First-principles data

With r2SCAN+rVV10, we obtain for SrMg2Sb2 in P-3m1 a volume of 30.0 Å³ per atom. When it is measured, the volume is 29.96 Å³/atom (diffraction). Calculations on the random-alloy phase of Al3.733Sb0.267C3 in R-3m with r²SCAN yield a volume of 11.9 Å³ per atom. Calculations on SrGeOSe2 in P212121 with r²SCAN yield a volume of 24.9 Å³ per atom. With r2SCAN+rVV10, we obtain for the random-alloy phase of Pb0.629Ge0.371Te in Fm-3m (remark: The cell didn't keep the structure that is given, since the atoms of one kind of site moved 0.13 Å together, so its values are those of a distorted form) a volume of 32.0 Å³ per atom. With r2SCAN+rVV10, we obtain for AgHgSbSe2 in P21/m a volume of 28.4 Å³ per atom. Calculations on K4Er3ScO8 in R-3m with r²SCAN yield a volume of 15.1 Å³ per atom. Calculations on the random-alloy phase of LaCu1.5Pd0.5Si2 in I4/mmm with r²SCAN yield a volume of 17.4 Å³ per atom. With r2SCAN+rVV10, we obtain for the random-alloy phase of B0.967V0.033N in P63/mmc (remark: The cell didn't keep the structure that is given, since its atoms moved up to 1.1 Å from their sites, so its values are those of a distorted form) a volume of 9.0 Å³ per atom. Calculations on the random-alloy phase of DyCo0.25Ru0.75Si in Pnma with r²SCAN yield a volume of 17.4 Å³ per atom. With r2SCAN+U+rVV10, we obtain for MnPtCl6 in C2 a volume of 23.9 Å³ per atom. Calculations on Sr3Au8Ge3 in Pnnm with r²SCAN yield a volume of 21.4 Å³ per atom. Calculations on BaAl in P63/mmc with r2SCAN+rVV10 yield a volume of 41.8 Å³ per atom. Calculations on SrIrO4 in C2/c with r²SCAN yield a volume of 15.1 Å³ per atom. With r2SCAN+rVV10, we obtain for the random-alloy phase of Al0.633V0.367Sb in F-43m a volume of 29.5 Å³ per atom. Calculations on MoSi2-type Ti2Pd in I4/mmm with r²SCAN yield a volume of 15.9 Å³ per atom. When it is measured, the volume is 16.00 Å³/atom (diffraction). With r²SCAN, we obtain for the random-alloy phase of Fe0.5Nb0.5B in Cmcm a volume of 10.1 Å³ per atom. With r2SCAN+U+rVV10, we obtain for NaMn3Br8 in C2/m a volume of 27.0 Å³ per atom. With r²SCAN, we obtain for the random-alloy phase of CaZn1.2Ni3.8 in P6/mmm a volume of 14.0 Å³ per atom. Calculations on Mo2AlC in R3m with r²SCAN yield a volume of 13.2 Å³ per atom. With r2SCAN+U, we obtain for the random-alloy phase of Ca0.5La0.5VO3 in Pnma a volume of 11.5 Å³ per atom. Calculations on the random-alloy phase of In4.5Sc1.5WO12 in R-3 with r²SCAN yield a volume of 12.1 Å³ per atom. With r2SCAN+rVV10, we obtain for BiScS2 in P3m1 a volume of 23.7 Å³ per atom. With r2SCAN+rVV10, we obtain for CdSnBr4 in C2/m a volume of 31.4 Å³ per atom. Calculations on perovskite SrHfS3 in Pnma with r²SCAN yield a volume of 23.3 Å³ per atom.